First-principles data

Hf2CS (R-3m) / r2SCAN / magnetic moment per atom 0.00 μ_B/atom
MgPt5P (P4/mmm) / r2SCAN / ρ_ph(300 K) along the best-conducting direction (r2SCAN) 14.67 μΩ·cm
PaNiTl (F-43m) / r2SCAN / cell volume per atom 22.0 Å³/atom
LiMoZn6 (Fm-3m) / r2SCAN / magnetic moment per atom 0.00 μ_B/atom
beryllium (R-3m) / r2SCAN+rVV10 / formation energy 0.04 eV atom⁻¹
Li3Al3(BO3)4 (I-43d) / PBEsol / magnetic moment per atom 0.00 μ_B/atom
Ba3SrAs2 (P-3m1), pair: Ba Sr / a learned potential, in random cells that it relaxed and DFT didn't / MLFF-predicted energy of ordering for MLFF-relaxed structures not relaxed in DFT 1 meV atom⁻¹
KSiBO4 (Pna21), gap: G0W0 / the Bethe-Salpeter equation (on r2SCAN's bands) / BSE-calculated electron–hole binding energy of the lowest-lying spin-singlet exciton 0.930 eV / energy of the first non-dark singlet exciton relative to the lowest singlet 448 meV / singlet–triplet exchange splitting of the lowest exciton 80.6 meV
SrP (P-62m) / r2SCAN+rVV10 with independent particles and HSE06's gap, at long wavelengths / zero-frequency birefringence at the independent-particle level 0.463 / zero-frequency IPA refractive index n(0) 2.60
ZrRh3C (Pm-3m) / PBE / formation energy -0.32 eV atom⁻¹
DyHS (P-6m2) / PBEsol / PBEsol bandgap without the f bands for the valence state in the Hubbard-I approximation 1.4 eV
thallium(I) triiodide (C2/m), gap: HSE06, wavelength: 589, thickness: 500 / r2SCAN+rVV10 with independent particles and HSE06's gap, where absorption reaches 1 per μm (remark: by direct transitions alone, 0.27 eV above the indirect gap) / photon energy at which the absorption coefficient reaches 1 μm⁻¹ 1.72 eV
InGaAl2Sb4 (R3m), start: r²SCAN / derived from G0W0@r2SCAN / calculated G0W0 bandgap mismatch relative to a target of 0.95 eV 0.10 eV
Sr2CoH6 (Fm-3m) / r2SCAN / formation energy -0.57 eV atom⁻¹
Ca3PbN (Pm-3m) / PBEsol / 300 K nanowire resistivity for a square cross section 8 nm on a side 83.8 μΩ·cm
magnesium germanium nitride (Pmc2_1) / HSE06 / calculated E_g^dir 3.42 eV [expt.: MgGeN2 (Pna21): band gap 4.28 eV (film, optical transmittance)]